Task: estimate the DFT (PBEsol) result for Cd3MnSe4 (Pmm2).
Answer: hole effective mass (harmonic mean over directions) 0.257 m_0 and largest atomic spin magnetic moment 4.028 μ_B

Task: estimate the WC result for SnS (Imm2) (+2.4% biaxial strain in the (010) plane, other dimensions held) (remark: doubtful: the gap is so narrow that the bands may be crossed or inverted).
Answer: calculated VBM–CBM gap 0.07 eV
Experiment gives unstrained SnS (Pnma) a band gap of 1.09 eV (300 K, indirect).

Task: estimate the rev-vdW-DF2 result for MoBiF (P-6m2).
Answer: ΔEf -0.32 eV per atom

Task: estimate the r2SCAN meta-GGA result for Cs4BiTaCl12 (P-3m1) (remark: doubtful: it includes the strain energy of another functional's geometry).
Answer: ΔEf -1.85 eV per atom

Q: What does MACE-MPA-0 (machine-learned potential) give for Hf2GeSiO8 (I-4)?
A: The polycrystalline shear modulus in the Voigt-Reuss-Hill approximation is 96.48 GPa, the E_Hill is 253.0 GPa, the C11 is 411.2 GPa, the C12 is 168.2 GPa, the C13 is 140.2 GPa and the C33 is 312.1 GPa.

Q: What does r2SCAN+D3(BJ)-ATM give for SrCl2 (strontium chloride) (Pnnm)?
A: The volume is 32.0 Å3/atom.
When SrCl2 (Fm-3m) is measured, the volume is 28.23 Å³/atom (diffraction).

Q: What does PBE+D3(BJ) give for TiSTe (P63mc)?
A: The volume is 22.3 Å3/atom.

Q: What does DFT (PBEsol) give for LiWO3 (R-3c)?
A: The ΔEf is -2.18 eV per atom.

Task: estimate the DFT (PBEsol) result for W4CoAg (R-3m) (lattice fixed to that of W4CoCu).
Answer: mean nearest-neighbour (NN) spacing 2.407 Å and ⟨d⟩ from the Ag site to its 8 NNs 2.546 Å

Q: What does PET-MAD-S 1.6 (machine-learned potential) give for rhombohedral Sb (R-3m) (-0.5% biaxial strain in the (0001) plane)?
A: The volume is 31.6 Å3/atom.
Experiment gives unstrained Sb (R-3m) a volume of 30.20 Å³/atom (diffraction).

Task: estimate the r2SCAN+rVV10 result for Zr3Te4 (R-3m) (remark: doubtful: it includes the strain energy of another functional's geometry).
Answer: ΔEf -0.75 eV per atom

Task: estimate the r2SCAN+D3(BJ) result for rock salt indium monoselenide (Fm-3m).
Answer: density of states N(E) averaged over approximately EF ± 0.2 eV 0.472 states/eV per atom and mean Fermi speed 8.658 10⁵ m/s

Q: What does PET-OMat-S (machine-learned potential) give for VNb2GeSi5 (I4mm) (at 6 GPa)?
A: The volume is 14.0 Å3/atom.

Task: estimate the PET-MAD-S 1.6 (machine-learned potential) result for Ti3NiSi4 (Pmm2).
Answer: volume 14.1 Å3/atom

Task: estimate the r2SCAN+rVV10 result for InGaAsSb (Pmm2) (-0.8% biaxial strain in the (100) plane) (remark: doubtful: the gap is so narrow that the bands may be crossed or inverted).
Answer: calculated smallest valence-to-conduction band gap at the same k-point 0.032 eV

Q: What does MACE-MPA-0 (machine-learned potential) give for MgZnGe2O6 (R3) (+2.4% uniaxial strain along [11-20])?
A: The volume is 10.3 Å3/atom.

Task: estimate the GW (G₀W₀@PBE) result for B1 calcium sulfide (ε_biax = +2.4% in the (111) plane, all other strains zero).
Answer: calculated VBM–CBM gap 4.23 eV
In experiments on unstrained CaS (Fm-3m), the band gap is 4.4 eV.

Task: estimate the BLYP result for In3AlN3Sb (Pmm2).
Answer: ΔEf -0.04 eV per atom

Q: What does r2SCAN+D3(BJ) give for Ga2AlN3 (P3m1) (+1.5% uniaxial strain parallel to [11-20])?
A: The hole effective mass (harmonic mean over directions) is 0.503 m_0, the energy relative to the unstrained structure is 2.223 meV/atom and the uniaxial normal stress (compression negative) is 4.413 GPa.

Q: What does DFT (PBEsol) give for Sc2GaN3 (Pm) (lattice fixed to that of In2GaN3)?
A: The mean nearest-neighbour (NN) spacing is 2.057 Å and the ⟨d⟩ from the Sc site to its 4 NNs is 2.117 Å.

Task: estimate the rev-vdW-DF2 result for WMoSe4 (P-6m2) (lattice fixed to that of WMoS4).
Answer: wavenumber of the lowest-lying optical phonon at the Brillouin zone centre (negative if imaginary) 43.21 cm-1

Q: What does DFT (PBE) give for Fe2Re (P6_3/mmc)?
A: The density of states N(E) averaged over approximately EF ± 0.4 eV is 1.090 states/eV per atom, the spin polarization near EF is 11.75 % and the largest atomic spin magnetic moment is 1.356 μ_B.

Q: What does DFT (PBEsol) give for BaHgAs (P6_3/mmc) (remark: doubtful)?
A: The c-axis length is 8.393 Å.

Q: What does GW (G₀W₀@PBE) give for Sn2GeSe6 (P-31m) (+1.2% biaxial strain in the (0001) plane)?
A: The calculated smallest valence-to-conduction band gap at the same k-point is 1.175 eV.